r2SCAN run on Ge1 Sc2 Se4 [P-1] finished: harmonic average of the effective mass of holes over crystal directions = 0.446 m0, energy relative to the C2/m ordering = 7.082 meV per atom
r2SCAN run on C4H6N6O3 [C2/c], biaxially strained by +2.4% in the (001) plane (remark: doubtful) finished: harmonic average of the effective mass of holes over crystal directions = 5.573 m0
r2SCAN+SOC run on Cl1 Te1 [P-1] finished: harmonic average of the effective mass of holes over crystal directions = 2.038 m0
GLLB-SC run on pentafluorophenylsilver (AgC6F5) [Cmcm], sheared by +2.25% between the [001] and [100] axes finished: harmonic average of the effective mass of holes over crystal directions = 1.209 m0
rVV10 run on C6 Cl2 N2 S4 [P21/c] (remark: doubtful) finished: harmonic average of the effective mass of holes over crystal directions = 3.577 m0
HSE06 run on bismuth oxyselenide (Bi2O2Se) [I4/mmm], sheared by +2.25% between the [001] and [100] axes (remark: doubtful) finished: harmonic average of the effective mass of holes over crystal directions = 0.461 m0; vs measured: unstrained Bi2O2Se (I4/mmm): hole mass = 2.41 m_e (single crystal, longitudinal, ARPES)
r2SCAN+rVV10 run on La2CrAlO6 [P4/mmm] (remark: not the ground state) finished: harmonic average of the effective mass of holes over crystal directions = 1.739 m0, highest spin magnetic moment among all atomic sites = 2.431 μ_B
rev-vdW-DF2 run on Bi2 Ge2 S2 Te3 [R3m], biaxially strained by +1.6% in the (0001) plane finished: harmonic average of the effective mass of holes over crystal directions = 0.975 m0, strain energy E_s = 3.021 meV per atom, average in-plane normal stress (+ tensile, − compressive) = 1.031 GPa
PBEsol run on Pb3CdS3Se [R3m] finished: harmonic average of the effective mass of holes over crystal directions = 0.314 m0
r2SCAN run on yttrium oxytelluride (Y2O2Te) [I4/mmm], biaxially strained by +2% in the (110) plane finished: harmonic average of the effective mass of holes over crystal directions = 0.445 m0, strain energy E_s = 8.127 meV per atom, average in-plane normal stress (+ tensile, − compressive) = 3.286 GPa
r2SCAN run on ordered Sn0.25Ge0.75S0.25Se0.75 [I4mm] finished: harmonic average of the effective mass of holes over crystal directions = 1.105 m0, median energy of optical excitations = 2.023 eV
LAK run on Al4BP5 [I-4m2] finished: harmonic average of the effective mass of holes over crystal directions = 0.401 m0
mBJ run on lonsdaleite silicon, sheared by +0.75% between the [0001] and [1-100] axes finished: harmonic average of the effective mass of holes over crystal directions = 0.305 m0; vs measured: unstrained Si (phase not stated): hole mass = 0.16 m_e (lowest hole mass)
r2SCAN run on Pb2 Sr1 Te3 [P-3m1], same cell size and shape as SrSn2Te3 finished: harmonic average of the effective mass of holes over crystal directions = 0.232 m0, VRH shear modulus G = 25.70 GPa, VRH Young's modulus = 65.33 GPa, single-crystal elastic constant C11 = 79.72 GPa, single-crystal elastic constant C12 = 23.62 GPa
r2SCAN run on Mg2 Pb3 Se5 [R-3m], same cell size and shape as Pb3Cd2Se5 finished: harmonic average of the effective mass of holes over crystal directions = 0.208 m0
SCAN run on La1 Mg1 O4 Y1 [Aem2] (remark: doubtful) finished: harmonic average of the effective mass of holes over crystal directions = 1.834 m0
optB88-vdW run on Bi2 La1 Li2 Na1 [P-3m1] (remark: doubtful: the gap is so narrow that the bands may be inverted) finished: harmonic average of the effective mass of holes over crystal directions = 0.260 m0
r2SCAN run on Cl7 K1 Mn2 [Cmmm] (remark: not the ground state; doubtful) finished: harmonic average of the effective mass of holes over crystal directions = 1.562 m0, highest spin magnetic moment among all atomic sites = 3.719 μ_B
PBEsol run on AgBC4N4 [P-43m], +0.8% uniaxial strain along [001] (remark: doubtful) finished: harmonic average of the effective mass of holes over crystal directions = 3.893 m0
WC run on Ca1 Pb2 S3 [I4/mmm] finished: harmonic average of the effective mass of holes over crystal directions = 0.194 m0
r2SCAN run on ordered Mg0.25Cd0.25Hg0.5Se [P-1], biaxially strained by +1.2% in the (010) plane finished: harmonic average of the effective mass of holes over crystal directions = 0.818 m0, strain energy E_s = 0.742 meV per atom, average in-plane normal stress (+ tensile, − compressive) = 0.430 GPa
r2SCAN run on CaZrPb2O6 [P4mm] (remark: doubtful) finished: harmonic average of the effective mass of holes over crystal directions = 1.459 m0
PBEsol run on Bi1 Ge1 Sc1 Te4, isolated sheet, +0.5% in-plane biaxial strain finished: harmonic average of the effective mass of holes over crystal directions = 0.415 m0, strain energy E_s = 0.307 meV per atom, mean in-plane 2D stress (positive = tensile) = 0.535 N/m
rVV10 run on C4H4Cl2HgN2O [P21/c], at 1.5 GPa (remark: doubtful) finished: harmonic average of the effective mass of holes over crystal directions = 6.990 m0
LDA run on arsenic (As) [R-3m] finished: harmonic average of the effective mass of holes over crystal directions = 0.885 m0; vs measured: As (orthorhombic black-phosphorus type, Cmce): hole mass = 0.4 m_e (along c, 90 K, NanoARPES)
PBEsol run on 21H-silicon carbide [P3m1], +2% biaxial strain in (0001), no Poisson relaxation finished: harmonic average of the effective mass of holes over crystal directions = 0.566 m0, strain energy E_s = 14.98 meV per atom, average in-plane normal stress (+ tensile, − compressive) = 11.12 GPa; vs measured: unstrained SiC (4H, P63mc): hole mass = 1 m_e (density-of-states)
rVV10 run on C4H6AuF6N2P [Pa-3], ε_[110] = +2%, uniaxial (remark: doubtful: the cells may differ in a second way, such as a distortion that only some of them made, so their differences needn't come from the stated change) finished: harmonic average of the effective mass of holes over crystal directions = 6.959 m0, strain energy E_s = -0.099 meV per atom
r2SCAN+D3(BJ) run on titanium nitride bromide (TiNBr) [R-3m], biaxially strained by +0.75% in the (0001) plane finished: harmonic average of the effective mass of holes over crystal directions = 1.212 m0, strain energy E_s = 1.188 meV per atom, average in-plane normal stress (+ tensile, − compressive) = 1.713 GPa
r2SCAN run on Hf2TiSiC4 [P3m1], P3m1 order with 30% unlike pairs finished: harmonic average of the effective mass of holes over crystal directions = 2.239 m0, E − E(P3m1 order, 20% unlike pairs) = -17.81 meV per atom
HSE06 run on La1 S2 Tl1 [Imma] finished: harmonic average of the effective mass of holes over crystal directions = 0.584 m0
HLE17 run on cadmium gallate spinel, at a pressure of 4 GPa (remark: doubtful) finished: harmonic average of the effective mass of holes over crystal directions = 1.682 m0
PBEsol run on Co5 P5 Ta4 [I-4], at a pressure of 4 GPa finished: harmonic average of the effective mass of holes over crystal directions = 2.392 m0